crystal; symmetry; system; measured; functional; result
Cd3Ag6Sb4Se9S3; R3, #146; -; -; r2SCAN; "a-axis lattice thermal conductivity at room temperature (r2SCAN, phonon BTE) 0.40 W/m-K; lattice contribution to the thermal conductivity along b at room temperature (Boltzmann transport, r2SCAN meta-GGA) 0.40 W/m-K; c-axis lattice thermal conductivity at room temperature from the Boltzmann transport equation with r2SCAN 0.39 W/m-K; phonon mean-free-path at a normalised accumulated thermal conductivity of 0.5 at room temperature (Peierls–Boltzmann equation, r²SCAN) 32.6 nm; κL (avg., isotopically pure, 300 K, r2SCAN-BTE) 0.40 W/m-K; r2SCAN BTE 4ph share of heat-carrying phonon scattering at room temperature 32.2 %"
Ca2Mg2Zn15; R-3m; (10-11) surface; -; r2SCAN; work function φ 3.76 eV
lead hafnium oxide (PbHfO3); R3c, #161; -; PbHfO3 (perovskite, Pbam): band gap = 3.4 eV (optical measurement); HSE06; "calculated direct band gap 4.08 eV; calculated Eg^SOC 3.78 eV"
(001)-oriented Ga2Ge2Se surface; I41/amd, #141; -; -; r2SCAN; surface energy γ 0.71 J/m2
HgCs2SiSe4; Fddd, #70; -; -; HSE06; calculated direct band gap 2.78 eV
MgZrIrGa intermetallic; P-3, #147; -; -; r2SCAN; net magnetization 0.00 μB/atom
AgZn3 intermetallic; P-4m2, #115; -; Ag0.25Zn0.75 (alloy, P63/mmc): band gap = 0 eV (a metal, no gap); r2SCAN; calculated band gap 0.00 eV
InSbS; C2/m, #12; -; -; r²SCAN+rVV10; formation enthalpy -0.43 eV/atom
CaW4C4; I4/m; (110) surface; -; PBEsol; work function φ 2.46 eV
NaAlSi6OC4N14; P21, #4; -; -; PBE0; calculated direct band gap 6.56 eV
Sn2HgCu5Te4Se4; P-42m, #111; -; -; r2SCAN; formation enthalpy -0.25 eV/atom
LiYMgWN4; Pc; -; -; r2SCAN; "crystal density 5.42 g/cc; cohesive energy per atom 5.49 eV/atom"
titanium manganese boride (TiMn2B4); Immm, #71; -; -; r2SCAN; calculated band gap 0.00 eV
TiN; P63/mmc; -; TiN (Fm-3m): superconducting temperature = 4.86 K; isotropic Eliashberg theory in r²SCAN; superconducting Tc within the isotropic approximation to Eliashberg theory 1.9 K
PtHf5Sn6S24; P-31m; -; -; rev-vdW-DF2; net magnetization 0.00 μB/atom
magnesium beryllium selenide (MgBeSe2); I-42d, #122; temperature: 300; -; r²SCAN+rVV10; "κL along the highest-κ direction at room temperature (r2SCAN, BTE) 19.39 W/m-K; κL (avg., isotopically pure, 300 K, r2SCAN-BTE) 20.41 W/m-K; r2SCAN BTE 4ph share of heat-carrying phonon scattering at room temperature 7.5 %; phonon mean-free-path at a normalised accumulated thermal conductivity of 0.5 at room temperature (Peierls–Boltzmann equation, r²SCAN) 109.0 nm; a-axis lattice thermal conductivity at room temperature (r2SCAN, phonon BTE) 19.39 W/m-K; lattice contribution to the thermal conductivity along b at room temperature (Boltzmann transport, r2SCAN meta-GGA) 19.39 W/m-K"
Au3AsS3; R3c; -; -; r²SCAN+rVV10; volume 21.4 Å^3/atom
barium iridium germanide (BaIr4Ge4); I4/m, #87; -; -; r2SCAN; net magnetization 0.00 μB/atom
Ti2PoO6; P-1, #2; -; -; HSE06; net magnetization 0.00 μB/atom
V2Mo3; R-3m; -; -; r2SCAN; net magnetization 0.00 μB/atom
lanthanum osmium iridium antimonide (LaOs3IrSb12); R-3, #148; -; -; r2SCAN; net magnetization 0.00 μB/atom
calcium lead sulfide (Ca2PbS3); Cmcm, #63; -; -; DD-RSH-CAM with spin-orbit coupling; calculated band gap 1.55 eV
ClF8As; C2/c, #15; -; ClF8As (monoclinic): density = 2.874 g/cm³ (single crystal, X-ray density, single-crystal X-ray diffraction); r²SCAN+rVV10; "crystal density 3.15 g/cc; energy above the convex hull of competing phases -53 meV atom⁻¹; cohesive energy per atom 2.84 eV/atom"
Li3P; Fm-3m; -; -; r²SCAN+rVV10, quasi-harmonic to first order; "mean linear thermal expansion coefficient at room temperature from r2SCAN 36.4 ×10⁻⁶ K⁻¹; r2SCAN-calculated mean Grüneisen constant at room temperature 1.84; r2SCAN thermal pressure coefficient at room temperature 4.80 MPa/K"
aluminum hafnium nitride (AlHf7N8); P3m1, #156; compare: mixture; -; LDA; "LDA equilibrium volume 11.14 Å^3/atom; E_f (LDA) -1.969 eV/atom"
VCuK2Se2S2; Fdd2, #43; -; -; r2SCAN; "crystal density 3.27 g/cc; energy above the convex hull of competing phases 2 meV atom⁻¹; cohesive energy per atom 3.78 eV/atom"
W3Nb3HfLuO20; Cmm2, #35; -; -; TASK; TASK-calculated energy separation between the lowest direct gap and the fundamental gap 0.00 eV
Nb2V3Al intermetallic; R-3m, #166; -; -; PBEsol; net magnetization 0.00 μB/atom
BF3; Cmcm, #63; -; BF3 (phase not stated): density = 1.87 g/cm³ (143 K, solid, relative density); HSE06+D3; "calculated direct band gap 10.65 eV; crystal density 1.85 g/cc; energy above the convex hull of competing phases 15 meV atom⁻¹"
bismuth scandium oxide (BiScO3); R3c, #161; -; -; r2SCAN; net magnetization 0.00 μB/atom
Cs4CoTiO6; Amm2; start: r²SCAN; -; DFT (r²SCAN); Eg (r2SCAN starting point of G0W0) 1.33 eV
pyrochlore Pt2Pr2O7; -; -; -; r²SCAN+rVV10; "modulus of elasticity in shear 85 GPa; modulus of elasticity 223 GPa"